At the r²SCAN level, AlGaYN$_{3}$ [P3m1, #156] shows a V/N of 10.7 Å^3/atom.
At the PBEsol level, SnTiCa$_{2}$O$_{6}$ [Fm$\bar{3}$m, #225] (remark: doubtful) shows a hole eff. mass (directional harmonic avg.) of 1.103 m₀.
At the PBEsol level, tetragonal perovskite TaSrNO$_{2}$ (+4.5% biaxial strain in the (100) plane, other dimensions held) shows a mean nearest-neighbour distance of 2.199 Å, a d$_{min}$(O–first shell) of 2.041 Å and a maximum first-shell bond length around oxygen of 2.060 Å.
At the PBE level, Pb₄SSeTe₂ [P2/m, #10] (+3.6% shear strain between [100] and [010]) shows a strain energy of 3.396 meV atom⁻¹ and a shear stress of 0.949 GPa.
According to PBE, Nb [Im-3m] (at 10 GPa) has a computed E$_{g}$ of 0.00 eV. When Nb (Im-3m) at ambient pressure is measured, the band gap is 0 eV (a metal, no gap).
According to HSE06@PBE, HfGeSi$_{2}$O$_{8}$ [I$\bar{4}$m2, #119] has a computed E$_{g}$ of 3.27 eV.
According to PBEsol, Pt$_{2}$Co$_{3}$Re$_{3}$ [P$\bar{6}$m2, #187] has a crystallographic density D$_{x}$ of 17.82 g cm⁻³, a mean nearest-neighbour distance of 2.577 Å, a cell length a of 5.383 Å, a c of 4.179 Å and a mean distance between the cobalt site and the 12 closest atoms of 2.640 Å.
At the PET-OMat-S (machine-learned potential) level, Al$_{2}$YTiO$_{6}$ [P$\bar{3}$m1, #164] (+4.5% shear strain between [1-100] and [0001]) shows a strain energy of 8.296 meV atom⁻¹ and a shear stress of 5.383 GPa.
According to PBEsol, hcp Cu has a lowest Γ-point phonon frequency excluding acoustic modes (imaginary reported as negative) of 110.3 cm-1.
According to optB88-vdW, HfNbTi2O8 [Cmm2] (at 5 GPa) has a net magnetization of 0.06 μB/atom.
At the PET-OMat-S (machine-learned potential) level, a freestanding sheet of GeBiSbTe₄ (+2% biaxial strain in its plane) shows a strain energy of 4.359 meV atom⁻¹ and a mean in-plane 2D stress (positive = tensile) of 1.459 N/m.
According to MACE-MPA-0 (machine-learned potential), RuCo$_{2}$Si [Fm$\bar{3}$m, #225] (remark: without LO-TO splitting) has a highest phonon wavenumber at q = 0 (without LO–TO splitting) of 220 cm-1.
At the PET-OMAD-S (machine-learned potential) level, C15 Zn$_{2}$Mg (started as R32) shows a V/N of 15.9 Å^3/atom. In the lab, Zn2Mg (P63/mmc) shows a volume of 16.23 Å³/atom (diffraction).
At the PBE level, CrWO$_{6}$ [P2$_{1}$, #4] (+1.8% shear strain between [001] and [100]) shows a computed min. direct gap of 1.267 eV.
At the PBEsol+D3(BJ) level, wurtzite CdSe (+1% uniaxial strain along [0001], other dimensions held) shows a lowest Γ-point phonon frequency excluding acoustic modes (imaginary reported as negative) of 21.31 cm-1.
At the optB88-vdW level, PtMo [P$\bar{3}$m1, #164] (on the lattice of MoRu) shows a density of states within about 0.2 eV of the Fermi energy of 1.100 states/eV per atom.